Q: What does DFT (LDA) give for L12 Pt3In [Pm-3m] (+1.2% uniaxial strain along [001])?
A: The atomic volume is 15.6 A^3/atom.
When unstrained Pt3In (Pm-3m) is measured, the volume is 15.86 Å³/atom (diffraction).

Task: estimate the MACE-MPA-0+D3(BJ) (machine-learned potential) result for As4Se3 [R-3m] (at 1.5 GPa).
Answer: atomic volume 21.7 A^3/atom

Task: estimate the DFT (PBEsol) result for tetragonal SrAl2S4 [I422].
Answer: C33 127.0 GPa, C44 25.10 GPa, Poisson's ratio (Voigt–Reuss–Hill average) 0.241, vL (polycrystal) 5.099 km/s, polycrystalline transverse sound velocity 2.980 km/s and Debye temperature ΘD from the average sound velocity 347.2 K

Q: What does optB86b-vdW give for Sr2Co2GaGe [P4mm]?
A: The mean density of states in a window of roughly ±0.2 eV centred on EF is 0.706 states/eV per atom.

Task: estimate the AM05 result for tetragonal LiZnSbO4 [I-4].
Answer: electron effective mass m* 0.42 m_e

Task: estimate the r²SCAN+D3(BJ)-ATM result for tetragonal Ag2ZnSiTe4 [I-42m].
Answer: E_form -0.18 eV per atom

Q: What does PET-OMAD-S (machine-learned potential) give for tetragonal ordered Si0.125Ge0.875 [I-42m]?
A: The E_form is 0.00 eV per atom.

Task: estimate the DFT (PBEsol) result for CdBe4S2Se3 [R3m].
Answer: E_form -0.78 eV per atom

Q: What does DFT (PBEsol) give for orthorhombic ordered BaSe0.25Te0.75 [Cmmm] (under biaxial strain of -0.8% in the (001) plane)?
A: The static εr is 13.4.

Q: What does DFT (PBEsol) give for tetragonal BaCuGa [P4/nmm] (in the BaPdGa lattice)?
A: The ρλ product along [001] is 44.82 10⁻¹⁶ Ω m².

Task: estimate the r²SCAN+SOC result for tetragonal CaIrSn [P4/nmm] (3 GPa).
Answer: mean density of states in a window of roughly ±0.2 eV centred on EF 0.465 states/eV per atom

Task: estimate the rVV10 result for trigonal HfSeTe [P-3m1].
Answer: atomic volume 28.4 A^3/atom